Calculated properties

## Ag₃Bi₂Cu₃ [Pmm2, #25], +3% (001) biaxial strain, out-of-plane dimension fixed
GGA-PBE results
N(E) within ~0.2 eV of E_F: 0.419 states/eV per atom
strain energy: 15.74 meV atom⁻¹
mean biaxial stress (tension positive): 4.142 GPa

## FeNbSb half-Heusler, +4.5% uniaxial deformation along [001], cell otherwise fixed
GGA-PBEsol results
avg. NN distance r_NN: 2.590 angstrom
distance from antimony to the closest atom in its first coordination shell: 2.590 angstrom
maximum first-shell Sb–neighbour separation r_max: 2.590 angstrom

## In₂NP [R3m, #160]
r²SCAN results
N(E) within ~0.2 eV of E_F: 0.093 states/eV per atom

## H₃TeCCl₃ [P2₁/c, #14], ε_[010] = +1%, uniaxial
HSE06@PBE results
computed E_gap: 4.0 eV

## C₃Hf₂Zr [Cmcm, #63], (001)-plane biaxial strain: -0.8%
GGA-PBE results
N(E) within ~0.4 eV of E_F: 0.140 states/eV per atom
strain energy: 3.134 meV atom⁻¹
mean biaxial stress (tension positive): -4.723 GPa

## Fe₂MnNi₆Pt₃ [Pmm2, #25], +3.6% (100) biaxial strain, out-of-plane dimension fixed
GGA-PBEsol results
magnetization M: 1.2 μ_B/atom

## In2AlP2Sb [Imm2], -1% biaxial strain in the (001) plane
MACE-MPA-0 (machine-learned potential) results
strain energy: 1.279 meV atom⁻¹
mean biaxial stress (tension positive): -0.756 GPa

## O₄SiTi [Cmmm, #65], (010)-plane biaxial strain: -0.75%
GGA-PBEsol results
lattice constant a: 6.192 angstrom
unit-cell edge length b: 6.304 angstrom
unit cell dimension c: 2.765 angstrom
ρ: 4.307 g/cm^3
avg. NN distance r_NN: 1.813 angstrom
distance from titanium to the closest atom in its first coordination shell: 1.901 angstrom

## rutile SnO2 [P42/mnm], +2.25% shear strain between [100] and [001]
MACE-MPA-0+D3(BJ) (machine-learned potential) results
remark: without LO-TO splitting
maximum zone-center phonon frequency (no LO-TO splitting): 727 cm⁻¹
experimental value: unstrained SnO2 (rutile, P42/mnm): highest zone-centre phonon = 779.2 cm⁻¹ (powder, Raman)

## K₅NaS₃ [P6̄2m, #189]
HSE03 results
computed E_gap: 2.1 eV

## ReS₂Se₂V [P3m1, #156], at 1.5 GPa
SCAN results
N(E) within ~0.2 eV of E_F: 0.821 states/eV per atom

## Ga₃InSe₂Te₂ [P3m1, #156], ε_[0001] = +1%, uniaxial
PBE+D3(BJ) results
lattice constant a: 3.989 angstrom
unit cell dimension c: 16.51 angstrom
ρ: 5.379 g/cm^3
avg. NN distance r_NN: 2.575 angstrom
distance from gallium to the closest atom in its first coordination shell: 2.448 angstrom
maximum first-shell Ga–neighbour separation r_max: 2.650 angstrom

## Hf₂N₃Nb [Cmcm, #63]
r²SCAN results
computed E_gap: 0.0 eV

## Ca₂N [R3̄m, #166]
LDA (VWN) results
N(E) within ~0.2 eV of E_F: 0.321 states/eV per atom
⟨v_F⟩: 4.333 10⁵ m/s

## Al₄CoTh [Cmcm, #63]
GGA-PBEsol results
ΔH_f: -0.5 eV per atom

## AlAs₃In₂ [P3m1, #156]
optB86b-vdW results
V/N: 27 Å³ per atom

## Ba3SrSi8 [R32]
r²SCAN results
remark: doubtful: it includes the strain energy of another functional's geometry
ΔH_f: -0.4 eV per atom

## HfS₄Sn [P3̄m1, #164], ε_[112̄0] = +0.8%, uniaxial
r2SCAN+D3(BJ) results
strain energy: 0.565 meV atom⁻¹
σ_uniaxial (tensile > 0): 1.068 GPa

## zinc-blende SiGe [F-43m]
SevenNet-l3i5 (machine-learned potential) results
Hill-averaged shear modulus G_H: 39.86 GPa
Young's modulus (Voigt–Reuss–Hill average): 102.4 GPa
elastic tensor component C11: 122.7 GPa
elastic tensor component C12: 57.28 GPa
elastic tensor component C44: 45.48 GPa
ν (Hill average): 0.284

## InGa3TeSe3 [P3m1]
PET-OMAD-S+D3(BJ) (machine-learned potential) results
elastic tensor component C44: 12.80 GPa
ν (Hill average): 0.268

## ordered In₀.₅Al₀.₅Sb [Pmn2₁, #31]
GGA-PBEsol results
harmonic mean of the directional hole effective masses: 0.096 m_0

## AsClLi₂ [P6̄m2, #187], at 4 GPa
r²SCAN results
remark: doubtful
N(E) within ~0.2 eV of E_F: 0.085 states/eV per atom

## HfSe₅W [I4mm, #107]
GGA-PBEsol results
N(E) within ~0.2 eV of E_F: 0.577 states/eV per atom

## Cd3MnTe4 [Pmm2], +4.5% biaxial strain in the (001) plane, other dimensions held
r²SCAN results
magnetization M: 0.0 μ_B/atom